1. ordered MgGe0.5Si0.5Sb2 in #82: DFT-PBEsol Debye temperature ΘD from the average sound velocity 219.9 K
2. ordered LaGaTe0.5Se1.5 in #6: TPSSh calculated minimum direct band gap 1.570 eV
3. GePtO4 in #109: DFT (LDA) conduction-band effective mass 0.45 m_0
4. NiCoZrHf in #38, biaxially strained by +2% in the (001) plane: PET-OMat-S (machine-learned potential) average volume per atom 16.4 Å³/atom
5. TaLi2NaSSe3 in #8: DFT-HSE06 (remark: doubtful: it includes the strain energy of another functional's geometry) Li3TaSSe3–Na3TaSSe3 mixing energy (R3m endmembers as reference) -3.816 meV per atom
6. Ag2Au2Ca in #139: DFT-PBEsol lowest q = 0 optical phonon frequency ν_opt (minus sign if imaginary) 66.46 cm^-1
7. Zn2InZr in #123: PET-OMAD-S (machine-learned potential) heat of formation -0.33 eV/atom
8. MgCa2S3 in #164: DFT-PBEsol heat of formation -1.95 eV/atom
9. ordered Zn0.75Cd0.25AsP in #1: DFT-r2SCAN average volume per atom 20.9 Å³/atom
10. Ni4Pt in #87: DFT-HSE06 calculated Eg 0.00 eV
11. Ca4H6BrCl in #12: HLE16 average high-frequency dielectric constant 4.168, n∞ (orientational average) 2.042
12. CuSi in Immm, at 7.5 GPa: DFT-HSE06 average volume per atom 13.3 Å³/atom
13. Sr2Ca2SiGeO8 in C2: DFT-r2SCAN average volume per atom 14.4 Å³/atom
14. In2TlKCl4 in #10, lattice parameters set to RbTlIn2Cl4 values: DFT-HSE06 calculated Eg 2.85 eV
15. GeAsSe in #52, biaxially strained by -1.5% in the (001) plane: PET-MAD-S 1.6+D3(BJ) (machine-learned potential) strain energy per atom 3.363 meV per atom, mean in-plane normal stress in the tension-positive convention -1.420 GPa
16. Ag3V in #221: DFT-r2SCAN (remark: without LO-TO splitting) maximum zone-center phonon frequency (no LO-TO splitting) 187 cm^-1
17. Mg2CaEuSr2 in #139: DFT-PBEsol (remark: not the ground state; without LO-TO splitting) maximum zone-center phonon frequency (no LO-TO splitting) 175 cm^-1
18. ordered PtSSe0.5Te0.5 in #6: LAK mean density of states in a window of roughly ±0.2 eV centred on EF 0.127 states/eV per atom
19. ZnAgGe in #216: r²SCAN+SOC calculated Eg 0.00 eV
20. GaHfSc2 in #123: r²SCAN+SOC mean density of states in a window of roughly ±0.2 eV centred on EF 0.884 states/eV per atom, mean Fermi velocity ⟨vF⟩ 3.005 10⁵ m/s
21. ordered Mg0.2Hg0.8S0.8Se0.2 in #160, biaxially strained by -0.8% in the (0001) plane: HISS calculated minimum direct band gap 1.206 eV, strain energy per atom 1.098 meV per atom, mean in-plane normal stress in the tension-positive convention -0.859 GPa
22. BiTlLi2I4Br2 in #1: DFT-r2SCAN (remark: doubtful) conduction-band effective mass 0.62 m_0
23. In7P5Sb2 in #160: GFN1-xTB (tight binding) average volume per atom 28.5 Å³/atom
24. osmium dioxide in #136, shear strain of +1.8% between the [110] and [001] directions: DFT-r2SCAN average distance from each atom to its closest neighbor 1.946 Å, smallest first-neighbour distance of osmium 1.946 Å, largest Os–ligand distance in the first coordination shell 2.011 Å
25. SnCs2Cl4IBr in #107: DFT-PBEsol conduction-band effective mass 0.42 m_0
26. wurtzite InP in P63mc: DFT-PBEsol calculated Eg 0.63 eV [experimental value: InP (P63mc): band gap 1.42 eV (nanostructure, 300 K, photoluminescence)]
27. MoTa2W3 in P4/mmm: r²SCAN+SOC heat of formation -0.10 eV/atom
28. aluminum phosphate in #4, biaxially strained by +2.4% in the (001) plane: PET-OMat-S (machine-learned potential) strain energy per atom 1.040 meV per atom, mean in-plane normal stress in the tension-positive convention 0.422 GPa
29. CuMgTeF in #129: DFT-HSE06 average volume per atom 16.8 Å³/atom
30. ScVO4 in Cmcm: DFT-HSE06 calculated Eg 4.56 eV [experimental value: ScVO4 (I41/amd): optical gap 3.49 eV (77 K, lowest band of the luminescence excitation spectrum)]
31. ZrVNbN3 in P3m1, on the lattice of ZrTiNbN3: DFT-r2SCAN (remark: without LO-TO splitting) maximum zone-center phonon frequency (no LO-TO splitting) 523 cm^-1
32. beta-beryllium oxide, ε_[100] = +4.5%, uniaxial: DFT-PBEsol strain energy per atom 11.94 meV per atom, uniaxial normal stress (compression negative) 12.14 GPa